Simulation summary

When the (10-12) surface of hexagonal MnNiGa [P63/mmc] is calculated with r²SCAN, the surface energy per unit area is 1.56 J/m^2.
When MoHfN2 [P6_3/mmc, no. 194] is calculated with r²SCAN, the ΔE_f is -0.98 eV per atom.
When AlFe3 [R-3m, no. 166] is calculated with r²SCAN, the volume per atom is 12.1 A^3/atom.
We ran HSE06 on Ca2Ga2O2Se3 [Pnma] and found that its computed band gap is 2.99 eV.
We ran r²SCAN on NbLa3Si6O18 [P1, no. 1] and found that its ρ_calc is 4.12 g/cc and its cohesive energy per atom is 6.64 eV per atom.
When Ni replacing Sb (Ni_Sb) in Mo2LaSbO9 [C2/c, no. 15] is calculated with the study of a defect in HSE06 (with r2SCAN's lattice and size correction), the HSE06 donor ionization energy is 4.07 eV, the E_A − E_VBM of the defect (HSE06) is 0.91 eV and the deepest defect level from the nearest band edge (HSE06) is 0.91 eV.
When Cd5TeS4 [I-4m2] is calculated with derived from a search for surface states (r2SCAN) (remark: may differ on a face or cut of like energy), the fraction of the bulk semilocal band gap retained at the surface is 100 %.
When a Li interstitial (Li_i) in SnZr3O8 [P-43m, no. 215] is calculated with r2SCAN, against HSE06's band edges, the donor ionization energy is 0.62 eV, the acceptor transition level relative to the valence band maximum is 5.15 eV and the deepest defect level measured from the nearest band edge is 0.62 eV.
When Nb2Cu3O8 [P-1, no. 2] (compare: mixture) is calculated with PBEsol, the band gap calculated with the PBEsol functional is 0.15 eV. Experiment gives Nb2Cu3O8 (P-1) a band gap of 2.5 eV (film, 145 nm, 295 K, UV-vis absorption edge).
We ran r²SCAN on BiAg3Cl6 [R-3, no. 148] and found that its electron DOS mass is 0.79 m_0, its m*_DOS,h is 2.56 m_0, its averaged hole mass from the r2SCAN meta-GGA is 1.21 m_0, its minimum CB to CB+1 separation ΔE_min around the CBM is 0.86 eV, its effective electron mass m_n* in the direction of lowest mass is 0.54 m_0 and its heaviest principal electron mass is 1.63 m_0.
When Os2Th5 [C2/c, no. 15] is calculated with r2SCAN+rVV10, the ρ_calc is 13.10 g/cc, the energy relative to competing phases is 56 meV per atom, the cohesive energy per atom is 7.24 eV per atom and the density of states at the Fermi level is 1.02 per eV per atom.
When the D03 GaFe3 (331) surface [Fm-3m, no. 225] is calculated with r²SCAN, the surface energy per unit area is 2.01 J/m^2.
We ran r²SCAN on the Pd5HfSi (001) surface [P4/mmm, no. 123] and found that its electron work function is 5.15 eV.
When La4B6O15 [C2/c, no. 15] is calculated with r²SCAN, the ρ_calc is 5.33 g/cc, the energy relative to competing phases is 23 meV per atom and the cohesive energy per atom is 7.00 eV per atom.
When Pb replacing Mg (Pb_Mg) in SnIn2MgAs4 [I-42m, no. 121] is calculated with r2SCAN+rVV10, against HSE06's band edges, the donor ionization energy is 0.01 eV, the deepest defect level measured from the nearest band edge is 0.36 eV, the defect emission peak energy is 0.41 eV and the classical capture barrier is 0.28 eV.
We ran r²SCAN on BaTeO4 [P2_1/c, no. 14] and found that its computed band gap is 3.10 eV.
We ran RPBE on the (110) surface of Ni7Zn6Ge2 [Fd-3m] and found that its *COOH adsorption energy ΔE from RPBE is -0.74 eV, its *HCOO adsorption energy ΔE from RPBE is -1.11 eV and its E_ads(COOH) − E_ads(HCOO) (RPBE) is 0.373 eV.
We ran r2SCAN+U on MgFe2O(AsO4)2 [Pnma] and found that its bulk modulus B_0 is 68 GPa.
When Sn3AgPr5 [P6_3/mcm, no. 193] is calculated with r2SCAN+rVV10, the ρ_calc is 7.19 g/cc, the energy relative to competing phases is 5 meV per atom and the density of states at the Fermi level is 0.49 per eV per atom.
We ran r2SCAN+rVV10 on zinc-blende CdTe [F-43m] (no spin) and found that its ΔE_f is -0.52 eV per atom. When CdTe (zincblende, F-43m) is measured, the formation enthalpy is -22.1 kcal/mol.
We ran r²SCAN on Ga4HgAs4S [Cm, no. 8] and found that its ρ_calc is 5.77 g/cc, its energy relative to competing phases is 12 meV per atom and its cohesive energy per atom is 3.04 eV per atom.
When La2BaO2 [I4/mmm, no. 139] is calculated with r²SCAN, the magnetic moment per atom is 0.00 Bohr magnetons per atom.
When GaCu2Y3 [Cmcm, no. 63] is calculated with r²SCAN (remark: the magnetic order is undecided), the maximum atomic magnetic moment μ_max is 0.08 Bohr magnetons, the magnetic polarization J is 0.05 T and the Fermi-level spin polarization magnitude is 2 %.
When IrNi2La2 [Immm, no. 71] is calculated with r2SCAN+rVV10, the magnetic moment per atom is 0.00 Bohr magnetons per atom.